Calculated properties

When trigonal B2GaN2P (P3m1) is calculated with LDA, the theoretical smallest direct gap is 0.952 eV.
We ran GLLB-SC on hexagonal KS (P-62m) and found that its theoretical smallest direct gap is 3.576 eV.
We ran r2SCAN on SrAl2TiO6 (P4/mmm) and found that its theoretical smallest direct gap is 1.019 eV.
When LiRuN (P63mc) (+2.4% biaxial strain in the (0001) plane) is calculated with PBE0, the theoretical smallest direct gap is 1.996 eV.
We ran PBEsol on cubic Mg4N4Ti (P-43m) and found that its theoretical smallest direct gap is 2.686 eV.
We ran r2SCAN on tetragonal Cl6InLiTl2 (P4/mmm) and found that its theoretical smallest direct gap is 2.129 eV.
We ran GW (G₀W₀@PBE) on hexagonal FScSe3Zn2 (P-6m2) and found that its theoretical smallest direct gap is 2.449 eV.
We ran PBEsol0 on Li2BiNbO6 (R3) and found that its theoretical smallest direct gap is 3.571 eV.
When Ga2CS (P3m1) is calculated with GW (G₀W₀@PBE), the theoretical smallest direct gap is 2.207 eV.
We ran PBEsol on trigonal Cd2SSe (P3m1) (-0.5% (0001) biaxial strain) and found that its theoretical smallest direct gap is 0.484 eV.
When tetragonal Bi2ClLuO4 (P4/mmm) (-0.5% (001) biaxial strain) is calculated with HSE06@PBE, the theoretical smallest direct gap is 2.947 eV.
When monoclinic Mo4S5Se3 (Pm) (ordered, space group Pm, 50% unlike pairs) is calculated with r²SCAN+rVV10, the theoretical smallest direct gap is 1.338 eV.
When trigonal AlAs3Ga2 (P3m1) is calculated with PBEsol, the theoretical smallest direct gap is 0.733 eV.
We ran HSE06@PBE on CuAu-ordered GaInP2 (P-4m2) (+0.8% biaxial strain in the (001) plane) and found that its theoretical smallest direct gap is 1.710 eV. When unstrained GaInP2 (alloy, F-43m) is measured, the band gap is 1.9 eV (295 K).
When vacancy-ordered double perovskite Cl6Rb2Sn (uniaxial strain ε = -3% along [110]) is calculated with AM05, the theoretical smallest direct gap is 2.203 eV. As measured, unstrained Cl6Rb2Sn (Fm-3m) has an optical gap of 4.42 eV (powder, diffuse reflectance).
When rhombohedral AlGaO3 (R3c) (under 2.5 GPa) is calculated with HSE06@PBE, the theoretical smallest direct gap is 5.907 eV. When AlGaO3 (alloy, R-3c) is measured, the band gap is 6.45 eV (film, XPS energy-loss onset).
We ran PBE on hexagonal Br3CdCs (P63/mmc) and found that its theoretical smallest direct gap is 2.898 eV. Experiment gives it an optical gap of 4.1 eV (experimental value quoted from earlier work).
We ran r²SCAN+rVV10 on trigonal AlN3Y2 (P-3m1) (under 8 GPa) and found that its theoretical smallest direct gap is 1.792 eV.
We ran LDA on Ge4SSe2Te (Pm) (+4.5% uniaxial strain along [001], other dimensions held) and found that its theoretical smallest direct gap is 0.673 eV.
When trigonal AsGa3P2 (P3m1) is calculated with HSE06+D3(BJ), the theoretical smallest direct gap is 2.209 eV.
We ran GW (G₀W₀@LDA) on tetragonal BrClTl2 (P4/mmm) and found that its theoretical smallest direct gap is 2.845 eV.
We ran HSE03 on trigonal Mg3SSeTe (P3m1) (under 2 GPa) and found that its theoretical smallest direct gap is 2.129 eV.
We ran HSE06@PBE on tetragonal FO2Ta (P42/mmc) (-1.6% (100) biaxial strain) and found that its theoretical smallest direct gap is 4.455 eV. Measurements on unstrained FO2Ta (Pm-3m) find an optical gap of 4.1 eV (powder, diffuse reflectance).
When tetragonal Al3AsSb2 (P-4m2) (uniaxial strain ε = +2.25% along [001]) is calculated with HSE06@PBE, the theoretical smallest direct gap is 1.337 eV.
When CdZnP2S6 (C2) (+2% biaxial strain in the (001) plane) is calculated with HSE06@PBE, the theoretical smallest direct gap is 3.282 eV.
We ran HSE06@PBE on Ga5Al5C6N2 (P3m1) and found that its theoretical smallest direct gap is 2.070 eV.
We ran PBEsol on trigonal AlGa2In3N6 (P3m1) (uniaxial strain ε = -0.5% along [0001]) (remark: doubtful: the gap is so narrow that the bands may be crossed or inverted) and found that its theoretical smallest direct gap is 0.112 eV.
When trigonal MgO2Zn (P3m1) (uniaxial strain ε = -0.8% along [11-20]) is calculated with HSE06@PBE, the theoretical smallest direct gap is 3.450 eV. When MgO2Zn (alloy, P63mc) is measured, the band gap is 4.5 eV (film).
When Na2SO (P31m) is calculated with rSCAN, the theoretical smallest direct gap is 1.919 eV.
We ran r²SCAN+rVV10+SOC on rhombohedral AsF6Tl (R-3) and found that its theoretical smallest direct gap is 5.232 eV.
When cubic Be4O7Te (F-43m) is calculated with r2SCAN, the theoretical smallest direct gap is 2.163 eV.
We ran GLLB-SC on trigonal BaCa2S3 (P-3m1) (at the lattice parameters of BaSr2S3) and found that its theoretical smallest direct gap is 5.000 eV.